Calculated properties

Crystal & Symmetry & Case & Method & Remark & Result & expt. \\
\hline
Mg2Pb2TeSe3 & R3m & - & PBE0 & - & calculated minimum direct band gap 2.328 eV & - \\
HP3-SiS$_2$ & - & - & PBE+D3 & - & cell volume per atom 22.1 Å³ per atom & volume 21.34 Å³/atom (diffraction) \\
CsKHfF6 & P3m1 & -1.2% biaxial strain in the (0001) plane & GGA-PBEsol & - & E$_{strain}$ 1.169 meV/atom; direction-averaged in-plane stress σ$_{ip}$ (positive for tension) -0.592 GPa & - \\
rock-salt InN & - & on the lattice of HfN & PET-OMat-S (machine-learned potential) & without LO-TO splitting & highest optical phonon frequency at Γ 353 cm-1 & InN (F-43m): highest zone-centre phonon 457 cm⁻¹ (film, Raman scattering) \\
Li$_2$PbPAs & P4mm & - & PET-OMAD-S (machine-learned potential) & without LO-TO splitting & highest optical phonon frequency at Γ 414 cm-1 & - \\
CrNbCN & R3m & - & r²SCAN & doubtful: it includes the strain energy of another functional's geometry & ΔE$_f$ -0.68 eV per atom & - \\
InYAl$_2$N$_4$ & Pmm2 & - & PET-MAD-S 1.6 (machine-learned potential) & - & cell volume per atom 12.7 Å³ per atom & - \\
RuCuAl & F$\bar{4}$3m & - & GGA-PBEsol & - & cell volume per atom 14.7 Å³ per atom & - \\
MgSnP2 & P3m1 & - & revPBE & - & minimum optical phonon frequency ω$_{min}$ at the Γ point (imaginary modes negative) 75.20 cm-1 & - \\
ordered Na$_{0.25}$Rb$_{0.75}$H & Pmmm & - & GGA-PBE & without LO-TO splitting & highest optical phonon frequency at Γ 781 cm-1 & - \\
CaCoNiP$_2$ & I$\bar{4}$m2 & - & MACE-MPA-0 (machine-learned potential) & - & elastic modulus C$_{44}$ 70.52 GPa & - \\
Li2S & Fm-3m & on the lattice of Li2Se & PBE+D3(BJ) & - & hole conductivity effective mass (directional harmonic mean) 0.759 m₀; VRH shear modulus G 28.40 GPa; modulus of elasticity (Hill average) 61.45 GPa; elastic modulus C$_{11}$ 65.36 GPa; elastic modulus C$_{12}$ 4.05 GPa & - \\
Mn$_3$GaN & Pm$\bar{3}$m & - & GGA-PBE & - & minimum optical phonon frequency ω$_{min}$ at the Γ point (imaginary modes negative) 179.6 cm-1 & - \\
BiGaSe$_2$Te & P3m1 & - & LDA & - & cell volume per atom 25.1 Å³ per atom & - \\
HfTiN2 & Pmmn & on the lattice of HfZrN2 & GGA-PBE & - & average nearest-neighbour interatomic distance 2.276 Å; avg. NN distance at the Ti site (6 neighbors) 2.274 Å & - \\
GeSSe & - & 2D form, -2% biaxial strain in its plane & MACE-MPA-0 (machine-learned potential) & - & E$_{strain}$ 9.495 meV/atom; mean in-plane 2D stress (positive = tensile) -2.283 N/m & - \\